orthorhombic Nb2WPd [No. 65] by r²SCAN -> theoretical density 11.99 g/cc, E_hull (compound itself excluded from the hull) 26 meV per atom, E_coh 6.41 eV per atom, Fermi-level density of states 0.54 per eV per atom
tetragonal Na2MnZrSe4 [No. 82] by r²SCAN -> cell volume per atom 30 A^3/atom
cubic Co2FeGa [No. 221] by GGA-PBE -> magnetization M 1.2 μB/atom [experimental value: Co2FeGa (Fm-3m): saturation moment per atom 1.292 μB]
tetragonal ThIr2Si2 [No. 129] by r²SCAN -> compression modulus 204 GPa
MgPSe3 [R-3] by r2SCAN+rVV10 -> theoretical density 4.06 g/cc, E_hull (compound itself excluded from the hull) -94 meV per atom, E_coh 3.42 eV per atom
monoclinic LiFeF4 [No. 13] by r2SCAN+U -> max. atomic moment 4.01 μ_B, spontaneous magnetization 0.00 T, energy of the lowest non-ferromagnetic order relative to the ferromagnetic state -11 meV per magnetic atom
cubic V2SiO4 [No. 227] by a test of r2SCAN+U's magnetic order (no splitting calculated) -> mean AM spin splitting at the HSE06 level 0.000 eV
triclinic Li2NiAlO4 [No. 2] by r2SCAN+U -> cell volume per atom 8 A^3/atom
CuCr2O4(SO4)2 [P21/c] by r²SCAN (remark: the magnetic order is undecided) -> magnetization M 0.0 μB/atom
L12-ordered CoPt3 by r²SCAN -> theoretical density 18.44 g/cc, E_hull (compound itself excluded from the hull) -4 meV per atom, E_coh 5.58 eV per atom, Fermi-level density of states 0.79 per eV per atom
cubic SmHg3 [No. 221] by a learned potential, which relaxed it where DFT didn't -> V (MLIP-relaxed) 23.84 A^3/atom, MLFF formation energy at the MLFF-optimized geometry -0.465 eV per atom, ML-predicted energy above hull at the ML-relaxed geometry 60 meV per atom
tetragonal SrCaSe2 [No. 141] by HSE06 -> computed minimum direct band gap 3.05 eV, theoretical density 4.15 g/cc, E_hull (compound itself excluded from the hull) 16 meV per atom
tetragonal Ca2Au2Pb [No. 127] by r²SCAN -> magnetization M 0.0 μB/atom
hexagonal TaVSi [No. 189] by r²SCAN -> magnetization M 0.4 μB/atom
tetragonal CuGaI2Br2 [No. 81] by DD-r2SCANH with spin-orbit coupling -> computed energy band gap 3.8 eV
YCu2Si2 [I4/mmm], compare: elements by LDA -> computed Kohn–Sham gap in the local-density approximation (LDA) 0.00 eV
rhombohedral NaNbN2 [No. 166] by r2SCAN+rVV10 -> magnetization M 0.0 μB/atom
VW4C5 [R-3m] by r²SCAN -> max. atomic moment 0.63 μ_B, spontaneous magnetization 0.00 T, Fermi-level spin polarization magnitude 0.0 %, energy of the lowest non-ferromagnetic order relative to the ferromagnetic state -1 meV per magnetic atom
rhombohedral Mg3WO6 [No. 146] by r²SCAN -> theoretical density 5.58 g/cc, E_hull (compound itself excluded from the hull) 20 meV per atom, E_coh 5.78 eV per atom
trigonal Hf3RhIr2Bi3 [No. 156] by r2SCAN+rVV10 -> computed energy band gap 0.1 eV
monoclinic Li2PtS3 [No. 12] by r²SCAN (remark: the crystal is unstable) -> energy released on O2 uptake 5.03 eV per molecule
monoclinic AgFeF5 [No. 15] by r2SCAN+rVV10 -> magnetization M 0.0 μB/atom
K2AuBi [Cmcm] by r2SCAN with spin-orbit coupling -> VB-edge spin splitting Δv from r2SCAN 0.000 meV, Rashba spin-orbit coupling strength at the top of the valence band in r2SCAN 0.00 eV Å, CB-edge spin splitting Δc from r2SCAN 0.000 meV, CBM Rashba splitting parameter calculated with r²SCAN 0.00 eV Å, valley splitting energy at the top of the valence band with the r2SCAN meta-GGA 0.000 meV
orthorhombic HoPdSi [No. 62] by GGA-PBE -> E_form -1.0 eV per atom
monoclinic MnFeCo3 [No. 12] by r²SCAN -> max. atomic moment 3.34 μ_B, spontaneous magnetization 2.37 T, Fermi-level spin polarization magnitude 2 %, energy of the lowest non-ferromagnetic order relative to the ferromagnetic state 138 meV per magnetic atom
Lu2TaW2Si4 [P21/c] by GGA-PBE -> magnetization M 0.0 μB/atom
trigonal Li2GeF6 [No. 162] by HSE06 -> computed minimum direct band gap 9.05 eV
tetragonal Si2OBr6 [No. 102] by r²SCAN -> E_form -1.2 eV per atom
orthorhombic NaCrF3 [No. 62] by r2SCAN+U -> cell volume per atom 13 A^3/atom
cubic Na3SbTe4 [No. 215] by r2SCAN+rVV10 -> cell volume per atom 54 A^3/atom
tetragonal AgMnTe2 [No. 122] by r²SCAN -> max. atomic moment 4.15 μ_B, spontaneous magnetization 0.38 T, Fermi-level spin polarization magnitude 100 %, energy of the lowest non-ferromagnetic order relative to the ferromagnetic state 98 meV per magnetic atom
BaCuScSe3 [Cmcm] by r²SCAN -> cell volume per atom 24 A^3/atom